Computed values

La$_2$ScTe$_2$S$_2$(100) slab [I4/mmm], thickness t = 11.9 Å by DFT-HSE06 → calculated band gap 0.00 eV
Mn [Pm$\bar{3}$n] by SOGGA → calculated band gap 0.00 eV; vs observed: Mn (P4132): band gap = 0 eV (a metal, no gap)
Ta$_2$VCr [P4/mmm] by DFT-PBEsol → calculated band gap 0.00 eV
HgTl2SnI4 [C2/m], (010) surface, 7.0 Å film by HSE12s → calculated band gap 2.09 eV
Au$_3$SbBi$_2$, film, in (100) orientation,, ~14 Å slab cut parallel to the {11-20} planes of the hexagonal parent structure by v2-sregTM → calculated band gap 0.00 eV
Nb3Mo2Ru [Cmmm], (010) surface, 6.7 Å film by DFT-PBEsol → calculated band gap 0.00 eV
Co$_{10}$Ni$_5$Pt [Immm] by DFT-PBEsol → calculated band gap 0.00 eV
ZrCo$_2$P$_2$(100) slab [I4/mmm], thickness t = 3.7 Å by DFT-HSE06 → calculated band gap 0.00 eV